DFT results

- cubic TiSr2GeO6 (space group Fm-3m, cubic): r2SCAN atomic volume 11 Å^3/atom
- orthorhombic PtPdAc2 (space group Amm2, orthorhombic): r2SCAN atomic volume 28 Å^3/atom
- CsNbO3 (space group Pm-3m): r2SCAN+rVV10 atomic volume 14 Å^3/atom [experimental value: CsNbO3 (P21/c): volume 18.67 Å³/atom (diffraction)]
- orthorhombic ZnAs2O3Cl2 (space group P212121, orthorhombic): r2SCAN+D4 atomic volume 18 Å^3/atom
- KNiAs (space group P4/nmm): r2SCAN+rVV10 atomic volume 21 Å^3/atom
- orthorhombic LiSbSCl2 (space group Cmcm, orthorhombic): r2SCAN+rVV10 atomic volume 22 Å^3/atom
- Heusler LiPd2Ge (space group Fm-3m): r2SCAN atomic volume 14 Å^3/atom
- tetragonal Ru2Ca5Ge (space group I4/mcm, tetragonal): r2SCAN atomic volume 26 Å^3/atom